First-principles data

At the hybrid DFT (HSE06) level, Na4FeO3 (space group Cc) (ferromagnetic order) shows a largest atomic spin magnetic moment of 3.574 μB.

According to PET-MAD-S 1.6 (machine-learned potential), cubic SrSnO3 (space group Pm-3m) (remark: without LO-TO splitting) has a top zone-centre optical mode of 699 cm⁻¹.

At the PET-OMat-S (machine-learned potential) level, Hf3Nb3Al6C10 (space group P-3m1) shows a volume per atom of 12 Å³/atom.

At the DFT-PBEsol level, Cu3Te2 (space group P4mm) (ε_biax = +4.5% in the (001) plane, all other strains zero) shows a mean NN distance of 2.642 Å, a minimum distance from Cu to its nearest neighbors of 2.627 Å and a d_max from Cu to its first coordination shell of 2.953 Å.

At the DFT-PBEsol level, Ti2CoPtSi2 (space group P21/m) (+1.2% [100] uniaxial strain) shows a cell length a of 6.260 Å, a length of lattice vector b of 3.695 Å, a lattice constant c of 7.075 Å, a calculated density of 8.237 g/cc, a mean NN distance of 2.385 Å and a minimum distance from Si to its nearest neighbors of 2.237 Å.

According to DFT-PBE, B19 TiPd (space group Pmma) (+3% [010] uniaxial strain) (remark: without LO-TO splitting) has a top zone-centre optical mode of 224 cm⁻¹.

According to DFT-PBEsol, HgSiBi2 (space group P3m1) (at 1.5 GPa) has a ΔV/V of -3.413 %.

According to DFT (LDA), ScGe2SbTe5 (space group P3m1) has a calculated E_g (direct) of 0.305 eV.

According to DFT-PBE, L12 PdFe3 (space group Pm-3m) (non-spin-polarized) has a DOS within ~0.4 eV of E_F of 2.004 states/eV per atom.

At the SevenNet-0 (machine-learned potential) level, Fe5Ni3 (space group C222) shows a formation energy per atom of -0.1 eV per atom.

According to r2SCAN+SOC, a two-dimensional crystal of ordered Hf0.75Ti0.25Se2 has a VBM depth below vacuum of 5.4 eV.

At the PET-OMAD-S+D3(BJ) (machine-learned potential) level, SnSiO4 (space group P2) (-3% uniaxial strain along [010]) shows a volume per atom of 13 Å³/atom.

At the PBE+D3(BJ)+SOC level, RbSnBr3 (space group Pm-3m) (ε_biax = +1% in the (111) plane, all other strains zero) shows a hole eff. mass (directional harmonic avg.) of 0.058 m0.

According to DFT-PBEsol, ilmenite-type MgGeO3 (space group R-3) (pressurized to 3 GPa) has a volume per atom of 10 Å³/atom. As measured, MgGeO3 (R-3) at ambient pressure has a volume of 9.67 Å³/atom (diffraction).

At the r2SCAN+D3(BJ) level, InGaAl2Sb4 (space group P1) (ordering with P1 symmetry, 58% of pairs unlike) (remark: doubtful: it includes the strain energy of another functional's geometry) shows an energy per atom referenced to the Cm-ordered phase with 46% unlike pairs of -0.604 meV/atom.

According to DFT-PBEsol, a sheet of BiSbSeTe2 (+3% biaxial strain in its plane) has a m_e* of 0.08 m0.

At the PW91 level, MgRh2Al (space group Fm-3m) (remark: without LO-TO splitting) shows a top zone-centre optical mode of 343 cm⁻¹.

At the DFT (LDA) level, rhombohedral Sb (space group R-3m) (started as R-3m) shows a shear modulus (VRH average) of 31.42 GPa, an E_VRH of 77.34 GPa, an elastic tensor component C11 of 108.0 GPa, an elastic tensor component C12 of 29.40 GPa, an elastic tensor component C13 of 29.57 GPa and an elastic tensor component C33 of 56.90 GPa. When it is measured, the shear modulus is 19.61 GPa (polycrystal, 298 K), the Young's modulus is 78 GPa (rhombohedral), the C11 is 101.3 GPa (single crystal, 295 K), the C12 is 30.9 GPa (single crystal, 298 K), the C13 is 27.6 GPa (α-As type) and the C33 is 42.7 GPa (trigonal, single crystal, 298 K, adiabatic).

At the DFT-PBE level, Ba2TiMoO6 (space group P4/mmm) (-0.5% biaxial strain in the (001) plane) shows a DOS within ~0.2 eV of E_F of 0.259 states/eV per atom, an E(ε) − E(0) of 0.786 meV/atom and an average in-plane normal stress (+ tensile, − compressive) of -1.647 GPa.

According to PBE+D3(BJ), stage-2 lithiated graphite (LiC12) (+1.2% [1-100] uniaxial strain) has a calculated bandgap energy of 0.0 eV. Experimentally, unstrained LiC12 (P6/mmm) has a band gap of 0 eV (a metal, no gap).

According to DFT-PBEsol, In5Sn (space group R32) has a volume per atom of 26 Å³/atom.

According to DFT-PBE, TiSiC2 (space group P3m1) (on the lattice of ZrSiC2) has a lowest zone-center optical phonon frequency (negative if imaginary) of 108.9 cm⁻¹, a ⟨ε_∞⟩ of 12.90 and a zero-frequency electronic refractive index (directional average) of 3.591.

At the DFT-PBE level, CSi7 (space group R3m) shows a DOS within ~0.2 eV of E_F of 0.077 states/eV per atom.

According to EAM (force field), L11 NiCu ((0001) plane strained biaxially by -2.4%) has an E(ε) − E(0) of 15.45 meV/atom and an average in-plane normal stress (+ tensile, − compressive) of -9.689 GPa.